DFT results

| crystal | space group | case | measured | method | remark | result |
|---|---|---|---|---|---|---|
| Y2MoAl3 | R-3m | on the lattice of Sc2MoAl3 | - | rSCAN | - | D(E) averaged from about 0.2 eV below to about 0.2 eV above E_F 0.662 states/eV per atom |
| BaInSb | P3m1 | - | - | r²SCAN0 | - | computed bandgap 1.30 eV |
| Ba3Au2Zn2As4 | P-3m1, trigonal | - | - | BEEF-vdW | - | bulk elastic modulus 46 GPa |
| InGa5NPBi4 | Pmm2 | - | - | DFT (PBEsol) | - | lowest Γ-point phonon frequency excluding acoustic modes (imaginary reported as negative) 27.80 1/cm |
| MgCd3S2Se2 | R3m, rhombohedral | at 6 GPa | - | HISS | - | computed bandgap 2.37 eV |
| Pt5Se6Te4 | P3m1 | - | - | r²SCAN+D3(BJ) | - | unit-cell parameter a 3.876 Å; lattice parameter c 25.43 Å; calculated density 9.836 g/cm^3; average nearest-neighbor distance 2.586 Å; minimum first-shell coordination distance d_min of Pt 2.552 Å; longest Pt–neighbour distance in the first coordination sphere 2.643 Å |
| SiS2 | Pna21 | -0.75% biaxial strain in the (001) plane | unstrained SiS2 (bulk chain structure of edge-sharing tetrahedra, Ibam): highest zone-centre phonon 630 cm⁻¹ (Raman) | r2SCAN meta-GGA | without LO-TO splitting | highest-frequency Γ mode without LO–TO splitting 574 1/cm |
| Cs2AuAs | Cmcm | - | - | rSCAN | - | computed E_g^dir 1.228 eV |
| NiAgTe | P4/nmm, tetragonal | - | - | HISS | without LO-TO splitting | highest-frequency Γ mode without LO–TO splitting 191 1/cm |
| Eu2FeH6 | Fm-3m | +1% biaxial strain in the (001) plane | - | HSE06 hybrid DFT | - | largest atomic spin magnetic moment 6.883 μB; strain energy 0.938 meV per atom; mean biaxial stress (tension positive) 1.381 GPa |
| RhPt5 | C2/m | +2.4% uniaxial strain along [100] | - | optPBE-vdW | - | average volume per atom 15.7 Å^3/atom |
| MgSn2WO6 | R3, rhombohedral | - | - | DFT (PBEsol) | - | computed E_g^dir 2.134 eV |
| Cs2SnBrCl3I2 | Fmm2 | +3% biaxial strain in the (100) plane | - | HSE06 hybrid DFT | - | computed bandgap 1.88 eV |
| SrZnO2 | R-3m, rhombohedral | -2% biaxial strain in the (10-10) plane | unstrained SrZnO2 (Pnma): volume 13.90 Å³/atom (diffraction) | vdW-DF | - | average volume per atom 19.5 Å^3/atom |
| tetragonal PbTiO3 | - | -0.75% uniaxial strain along [110] | unstrained PbTiO3 (P4mm): volume 12.68 Å³/atom (298 K, diffraction) | WC | doubtful: it relaxed to a cell whose proportions differ from the given one's by over 8% | average volume per atom 12.3 Å^3/atom |
| AgSn5 | Cmmm, orthorhombic | - | - | r2SCAN meta-GGA | - | ΔE_f 0.24 eV atom⁻¹ |
| LiTlS | P3m1, trigonal | - | - | MACE-MPA-0 (machine-learned potential) | - | average volume per atom 24.8 Å^3/atom |
| MgYZn2Ga | I-4m2 | on the lattice of MgYZn2Pb | - | DFT (PBEsol) | without LO-TO splitting | highest-frequency Γ mode without LO–TO splitting 229 1/cm |
| VRh2Cu | Ama2, orthorhombic | - | - | PET-OMat-S (machine-learned potential) | - | ΔE_f -0.24 eV atom⁻¹ |
| Ta2W4Nb | R-3m, rhombohedral | - | - | r2SCAN meta-GGA | - | lowest Γ-point phonon frequency excluding acoustic modes (imaginary reported as negative) 129.8 1/cm |
| HfGaS | P4/nmm | - | - | DFT (PBEsol) | - | lowest Γ-point phonon frequency excluding acoustic modes (imaginary reported as negative) 89.34 1/cm; phonon-limited basal-plane resistivity at 300 K 16.13 μΩ-cm; phonon-limited resistivity along the c axis at 300 K 172.3 μΩ-cm; EPC constant λ 0.455; electronic MFP λ_e (T = 300 K) 7.661 nm |
| Mg2Sc2Pt3 | R-3m, rhombohedral | - | - | DFT (PBEsol) | - | average volume per atom 18.2 Å^3/atom |
| SrCaZn2Cl8 | I-4, tetragonal | +5.4% shear strain between [001] and [110] | - | HSE06+BSE | - | lowest direct exciton binding energy 0.675 eV; lowest bright exciton energy 5.261 eV; refractive index at 589 nm including excitonic effects 1.908 |
| ThSeF2 | Pmmn, orthorhombic | on the lattice of ThSF2 | - | HSE06 hybrid DFT | - | computed bandgap 3.43 eV |